DFT results

NbNO in I41md, (100) surface, 5.9 Å film by PBEsol → electron affinity 5.0 eV
Sb4Se3Te3 in C2/m, (010) surface, 8.3 Å film by PBEsol → electron affinity 4.1 eV
PtS<sub>2</sub>, neutral V<sub>Pt</sub> defect in a sheet, simulation box of 36 atoms by PBE → electron affinity 5.8 eV
ordered AlP<sub>0.5</sub>As<sub>0.5</sub> (11-20) in P3m1, trigonal, 11.8 Å thick film by PBE → electron affinity 4.0 eV
Rb2ClBr in P4/mmm, (110) surface, 8.7 Å film by PW91 → electron affinity 1.7 eV
corundum-type Ga<sub>2</sub>O<sub>3</sub> (0001), 6.7 Å thick film by RPBE+D3 → electron affinity 4.0 eV; vs experiment: Ga2O3 (C2/m): electron affinity 4 eV (approximate)
InBP<sub>2</sub> (11-20) in R3m, rhombohedral, 3.7 Å thick film by RPBE → electron affinity 3.9 eV
ordered Ga<sub>0.5</sub>Al<sub>0.5</sub>Te in P3m1, trigonal, 2D form, thickness of 3 layers by LDA (remark: doubtful) → electron affinity 4.3 eV
CsPbBr3 in I4/mcm, (100) surface, 8.1 Å film by PBEsol → electron affinity 3.5 eV
ordered Sn<sub>0.5</sub>Ge<sub>0.5</sub>Se in Pmc2<sub>1</sub>, orthorhombic, 2D form, 1-layer by rev-vdW-DF2 (remark: doubtful) → electron affinity 3.9 eV
Bi3SbSe2Te4 in Pm, sheet, 1 layer by PBE+D3(BJ) (remark: doubtful) → electron affinity 4.4 eV
ordered Mg<sub>0.8</sub>Zn<sub>0.2</sub>O (100) in C2/m, monoclinic, 8.6 Å thick film by r²SCAN+rVV10 → electron affinity 4.0 eV
CaO, thin (001)-oriented layer, roughly 14 angstroms thick by PBE → electron affinity 0.7 eV
WSnS<sub>2</sub>Te<sub>2</sub> (110) in Imm2, orthorhombic, 5.4 Å thick film by revPBE → electron affinity 4.5 eV
BN in P-6m2, sheet, 3 layers by LDA → electron affinity 1.8 eV; vs experiment: BN (cubic, F-43m): electron affinity -0.3 eV
ordered InTe<sub>0.5</sub>Se<sub>0.5</sub> in Cm, monoclinic, 2D form, thickness of 2 layers by LDA (remark: doubtful) → electron affinity 4.4 eV
ZrPt2Se3Te3 in Cm, sheet, 1 layer by LDA (remark: doubtful) → electron affinity 4.5 eV
HfSnO4 in Cmmm, (100) surface, 16.9 Å film by MS2 → electron affinity 5.8 eV
GaTe in R3m, rhombohedral, 2D form, 1-layer by r²SCAN+rVV10 → electron affinity 3.8 eV
Mg3Zn2HgO6 in C2, (100) surface, 9.8 Å film by PBE0+D4 → electron affinity 3.8 eV
InGaS3 in R3c, (11-20) surface, 6.4 Å film by PBE → electron affinity 5.1 eV
Cs<sub>2</sub>NaBr<sub>3</sub> (11-20) in P-3m1, trigonal, 9.5 Å thick film by PBE → electron affinity 1.6 eV
Al<sub>3</sub>P<sub>2</sub>As (11-20) in P3m1, trigonal, 7.9 Å thick film by HSE06 → electron affinity 4.1 eV
rocksalt AlN (001), 22.2 Å thick film by HSE06+D3(BJ) → electron affinity 1.0 eV; vs experiment: AlN (P63mc): electron affinity 1.9 eV
ordered Sc<sub>0.8</sub>In<sub>0.2</sub>N (110) in C2/m, monoclinic, 12.1 Å thick film by revPBE → electron affinity 2.4 eV
CsRbAu<sub>2</sub>Se<sub>2</sub>, thin (010)-oriented layer, approximately 11 Å thick, indexed in the ordered unit cell, with K on the outermost Rb sites by HSE06@PBE → electron affinity 2.3 eV
WTiO<sub>4</sub> (001) in P2<sub>1</sub>/c, monoclinic, 9.9 Å thick film by PBE → electron affinity 4.7 eV
rocksalt SnSe (001) in Fm-3m, cubic, 9.0 Å thick film by r2SCAN → electron affinity 3.7 eV; vs experiment: SnSe (orthorhombic (GeS-type, Pnma)): electron affinity 4.03 eV ((100) face, photoemission plus optical absorption)
MgZn<sub>2</sub>O<sub>3</sub> (100) in C2, monoclinic, 14.5 Å thick film by PBE → electron affinity 3.9 eV
ZnZrO<sub>3</sub> (11-20) in R3c, rhombohedral, 10.6 Å thick film by PBEsol → electron affinity 3.7 eV
In<sub>3</sub>AlGa<sub>2</sub>S<sub>3</sub>Se<sub>3</sub>, 2D form by PBEsol (remark: doubtful) → electron affinity 3.8 eV
SnMgO2 in P21/m, (010) surface, 5.3 Å film by PBE+D3(BJ) → electron affinity 2.9 eV